Computed values

Task: estimate the DFT-PBEsol result for In2GaAlO6 (P-6m2).
Answer: effective mass of electrons 0.22 mₑ

Task: estimate the HSEsol result for monoclinic ordered Mg0.25Hg0.75S (Pm).
Answer: theoretical smallest direct gap 1.165 eV

Q: What does PBE+D3 give for bismuthinite (Bi2S3)?
A: The theoretical smallest direct gap is 1.407 eV.
Experiment gives Bi2S3 (Pnma) a smallest direct gap of 1.7 eV (electrodeposited film).

Task: estimate the DFT-r2SCAN result for orthorhombic C1 Ge1 Si1 Sn1 (Pmm2) (at 16 GPa).
Answer: density of states N(E) averaged over approximately E_F ± 0.2 eV 0.212 states/eV per atom and average v_F 9.466 10⁵ m/s

Q: What does DFT-PBEsol give for trigonal Ca1 Mg2 Sb2 (P-3m1)?
A: The lowest zone-center optical phonon frequency (negative if imaginary) is 77.59 cm⁻¹, the average high-frequency dielectric constant is 10.74 and the directionally averaged long-wavelength refractive index is 3.277.

Q: What does PET-MAD-S 1.6 (machine-learned potential) give for hexagonal Ge1 Si3 Y5 (P6_3/mcm)?
A: The bulk modulus B_0 is 63 GPa.

Task: estimate the SevenNet-0 (machine-learned potential) result for tetragonal Ba2 Hf1 O6 Pb1 (P4/mmm).
Answer: lowest zone-center optical phonon frequency (negative if imaginary) 69.21 cm⁻¹

Task: estimate the PBE+D3(BJ) result for hexagonal In1 S1 (P6_3/mmc) (started as P63/mmc).
Answer: enthalpy of formation -0.60 eV atom⁻¹
In the lab, In1 S1 (Pnnm) shows a formation enthalpy of -138.1 kJ/mol, or -0.7157 eV/atom (298.15 K).

Q: What does LAK give for orthorhombic O4 Ru1 Ta1 (Cmmm) (on the lattice of TaNbO4)?
A: The density of states N(E) averaged over approximately E_F ± 0.2 eV is 0.469 states/eV per atom.

Q: What does DFT (LDA) give for MoVSn2Se8 (P2/m) (at 2 GPa)?
A: The volume is 21.5 A^3/atom.

Task: estimate the DFT-PBE result for chalcopyrite CuInSe2 (I-42d).
Answer: lattice parameter a 5.869 Å, c-axis lattice parameter 11.81 Å, D_calc 5.492 g/cm³, mean nearest-neighbour (NN) spacing 2.500 Å, distance from selenium to the closest atom in its first coordination shell 2.449 Å and longest Se–neighbour distance in the first coordination sphere 2.652 Å
When CuInSe2 (I-42d) is measured, a = 5.785, c = 11.57 Å (chalcopyrite, 298 K) and the density is 5.65 g/cm³ (chalcopyrite).

Q: What does DFT-PBE give for hexagonal As1 Be2 Bi1 K2 (P-6m2)?
A: The hole effective mass (harmonic mean over directions) is 0.225 mₑ.

Task: estimate the optB86b-vdW result for trigonal Al5 Cu1 (P-3m1).
Answer: theoretical band gap 0.00 eV

Q: What does DFT-PBEsol give for Cu2GaAlO4 (Pnnm)?
A: The effective mass of electrons is 0.56 mₑ.

Task: estimate the SevenNet-l3i5 (machine-learned potential) result for monoclinic Lu2 O8 P1 Ta1 (Cm).
Answer: volume 11.5 A^3/atom

Q: What does PET-OMAD-S (machine-learned potential) give for rhombohedral C5 Si1 Sn2 (R3m)?
A: The C44 is 39.52 GPa, the Poisson's ratio from the Hill-averaged bulk and shear moduli is 0.363, the v_L (polycrystal) is 6.148 km s⁻¹, the polycrystalline shear wave velocity is 2.847 km s⁻¹ and the Debye temperature Θ_D from the average sound velocity is 414.5 K.

Task: estimate the MACE-MPA-0 (machine-learned potential) result for orthorhombic B2 Co1 Mn1 (Pmn2_1) (-0.8% uniaxial strain along [100]).
Answer: volume 7.7 A^3/atom

Task: estimate the GFN1-xTB (tight binding) result for orthorhombic Ge1 Si4 Sn1 (Imm2) (+1.5% biaxial strain in the (001) plane).
Answer: strain energy 3.371 meV atom⁻¹ and average in-plane normal stress (+ tensile, − compressive) 1.481 GPa

Task: estimate the DFT-PBEsol result for tetragonal Mn1 O6 Sn1 Sr2 (P4/mmm) (remark: not the ground state).
Answer: net spin moment 0.30 μ_B/atom

Q: What does DFT-PBEsol give for tetragonal ordered CdHf0.5Zr0.5O3 (P4/mmm)?
A: The volume is 13.5 A^3/atom.

Q: What does HSE06@PBE give for orthorhombic ordered GeS0.5Se0.5 (Pmn2_1) (+1.6% biaxial strain in the (010) plane)?
A: The theoretical band gap is 1.58 eV.
Measurements on unstrained GeS0.5Se0.5 (alloy, Pnma) find a band gap of 1.28 eV (optical absorption).

Task: estimate the DFT-r2SCAN result for WP (P63/mmc).
Answer: volume 17.6 A^3/atom
As measured, WP (Pnma) has a volume of 14.39 Å³/atom (diffraction).

Q: What does HSE06@PBE give for trigonal ordered Sn0.5Si4.5C (P3) (+2% biaxial strain in the (0001) plane, other dimensions held)?
A: The theoretical band gap is 1.12 eV.

Task: estimate the DFT-PBEsol result for monoclinic B4 Fe2 Ni1 Pt1 (Pm) (-1% biaxial strain in the (001) plane).
Answer: theoretical band gap 0.00 eV